Compound, Space group, System, Method, Result, experiment
cubic Li3SbTe4, P-43m, "P substituting for Te, substituted fraction x = 1/16", PBE, lattice constant a 6.779 Å; mean distance from the doped site to its 4 nearest neighbours 2.609 Å; change in volume per atom -2.231 %, -
tetragonal ordered Ga0.5Al0.5P, P-4m2, -, PBE, lattice constant a 3.896 Å; lattice constant c 5.504 Å; density 3.153 g/cm³; mean distance to the nearest neighbour 2.383 Å; mean distance from P to its 4 nearest neighbours 2.385 Å, -
orthorhombic HfTi2N3, Immm, "P substituting for N (site 2 of 2), 16.7% P substitution", PBE, lattice constant a 3.137 Å; lattice constant b 4.579 Å; lattice constant c 9.597 Å; mean distance from the doped site to its 6 nearest neighbours 2.433 Å; change in volume per atom 10.66 %, -
orthorhombic CoNi3Si8, Cmmm, -, PBE, lattice constant a 7.662 Å; lattice constant b 10.80 Å; lattice constant c 3.821 Å, -
rhombohedral ordered Ga0.5Al1.5O3, R-3, "Cd substituting for Ga, substituted fraction x = 1/4", PBE, lattice constant a 4.981 Å; lattice constant c 13.78 Å; mean distance from the doped site to its 6 nearest neighbours 2.197 Å; change in volume per atom 2.781 %, -
Ta2Si, I4/mcm, -, r2SCAN, lattice constant a 6.175 Å; lattice constant c 5.048 Å, "a = 6.157, c = 5.04 Å (CuAl2 type)"
AgPS3, C2/m, -, PBE, lattice constant a 10.96 Å; lattice constant b 7.300 Å; lattice constant c 7.754 Å; density 3.081 g/cm³; mean distance to the nearest neighbour 2.162 Å; β of the conventional cell 125.2 °, "a = 11.21, b = 6.998 Å (X-ray diffraction, on the paper's own axes)"
tetragonal barium zirconate (BaZrO3), I4/mcm, "F substituting for O (site 1 of 2), substituted fraction x = 1/18", PBEsol, lattice constant a 5.926 Å; lattice constant c 8.429 Å; mean distance from the doped site to its 2 nearest neighbours 2.246 Å; change in volume per atom 0.611 %, -
rock salt yttrium arsenide, Fm-3m, -, PBEsol, lattice constant a 5.750 Å, a = 5.786 Å (NaCl type)
Ni2PClBr2, Pmm2, -, PBE+D3(BJ), lattice constant a 3.479 Å; lattice constant b 4.704 Å; lattice constant c 7.396 Å; density 4.715 g/cm³; mean distance to the nearest neighbour 2.341 Å; mean spacing of the layers 7.396 Å, -
tetragonal gold(I) bromide (AuBr), P42/ncm, "Pt substituting for Au, substituted fraction x = 1/16", PBE+D3(BJ), lattice constant a 4.142 Å; lattice constant c 12.53 Å; mean distance from the doped site to its 2 nearest neighbours 2.437 Å; change in volume per atom -1.655 %, -
Ge5Si11, Pm, -, PBEsol, lattice constant a 6.756 Å; lattice constant b 3.900 Å; lattice constant c 12.91 Å, -
Ge5Si7, P3m1, "Al substituting for Si (site 4 of 7), 1 in 21", PBE, lattice constant a 3.968 Å; lattice constant c 19.34 Å; mean distance from the doped site to its 4 nearest neighbours 2.470 Å; change in volume per atom 0.706 %, -
orthorhombic ordered HgS0.25Te0.75, Pmm2, -, PBEsol, lattice constant a 4.503 Å; lattice constant b 9.029 Å; lattice constant c 6.320 Å, -
orthorhombic ScInAlN3, Imm2, -, PBEsol, lattice constant a 3.101 Å; lattice constant b 4.472 Å; lattice constant c 9.309 Å; density 5.886 g/cm³; mean distance to the nearest neighbour 2.123 Å; shortest distance between two atoms 2.055 Å, -
orthorhombic Ag4In2SnSb, Pmm2, -, PBE, lattice constant a 4.532 Å; lattice constant b 6.129 Å; lattice constant c 6.540 Å, -
hcp In, P63/mmc, "Nb substituting for In, 1 in 36", PBE, lattice constant a 3.376 Å; lattice constant c 5.457 Å; mean distance from the doped site to its 12 nearest neighbours 3.218 Å; change in volume per atom -2.565 %, -
orthorhombic AuIn4, Ccce, -, PBEsol, lattice constant a 6.424 Å; lattice constant b 11.78 Å; lattice constant c 6.368 Å; density 9.047 g/cm³; mean distance to the nearest neighbour 2.826 Å; shortest distance between two atoms 2.826 Å, -
rhombohedral In4P2AsSb, R3m, -, PBE, lattice constant a 4.370 Å; lattice constant c 43.00 Å, -
tetragonal platinum(II) sulfide, -, "P substituting for S, 6.25% P substitution", r2SCAN, lattice constant a 3.488 Å; lattice constant c 6.147 Å; mean distance from the doped site to its 4 nearest neighbours 2.295 Å; change in volume per atom 0.107 %, -
rhombohedral GaInAsSb, R3m, -, PBE, lattice constant a 4.385 Å; lattice constant c 21.68 Å, -
tetragonal Mg4P2Se, P4/mmm, -, LDA, lattice constant a 5.281 Å; lattice constant c 5.187 Å, -
trigonal Ga2Al2N3P, P3m1, "Si substituting for P, substituted fraction x = 1/4", PBEsol, lattice constant a 3.264 Å; lattice constant c 11.20 Å; mean distance from the doped site to its 4 nearest neighbours 2.338 Å; change in volume per atom -0.190 %, -
TaWSe4, P-3m1, "Cl substituting for Se (site 4 of 4), 1 in 24", r2SCAN+D3(BJ), lattice constant a 3.366 Å; lattice constant c 25.93 Å; mean distance from the doped site to its 3 nearest neighbours 2.532 Å; change in volume per atom -0.637 %, -
monoclinic scandium tantalate (ScTaO4), Pc, -, r2SCAN, lattice constant a 5.038 Å; lattice constant b 5.082 Å; lattice constant c 5.183 Å; β of the conventional cell 99.04 °, -
orthorhombic Sn2PbSi, Pmm2, -, PBEsol, lattice constant a 4.446 Å; lattice constant b 4.499 Å; lattice constant c 6.388 Å, -
ZrO2, Pca21, -, r2SCAN, lattice constant a 5.288 Å; lattice constant b 5.076 Å; lattice constant c 5.100 Å; density 5.979 g/cm³; mean distance to the nearest neighbour 2.070 Å; shortest distance between two atoms 2.041 Å, "a = 5.26, b = 5.068, c = 5.077 Å (diffraction, on the paper's own axes); ZrO2 (phase not stated): density 6 g/cm³ (commercial gauge block ceramic)"
A15 Nb3Au, -, "Li substituting for Au, substituted fraction x = 1/8", PBE, lattice constant a 5.222 Å; mean distance from the doped site to its 12 nearest neighbours 2.871 Å; change in volume per atom -0.523 %, -
monoclinic Ga2AlNAs2, Pm, -, r2SCAN, lattice constant a 6.471 Å; lattice constant b 3.712 Å; lattice constant c 9.086 Å, -
orthorhombic RuCuAl2, Cmme, -, PBEsol, lattice constant a 5.060 Å; lattice constant b 8.126 Å; lattice constant c 5.109 Å, -
α-gallium fluoride, -, -, PBE, lattice constant a 5.114 Å; lattice constant c 13.27 Å; density 4.201 g/cm³; mean distance to the nearest neighbour 1.921 Å; mean distance from Ga to its 6 nearest neighbours 1.921 Å, "a = 5.012, c = 12.99 Å (293 K, diffraction), density 4.47 g/cm³ (rhombohedral)"
Ge7Si5, R3, "P substituting for Si (site 1 of 5), 1 in 10", r2SCAN, lattice constant a 6.802 Å; lattice constant c 19.33 Å; mean distance from the doped site to its 4 nearest neighbours 2.383 Å; change in volume per atom -0.082 %, -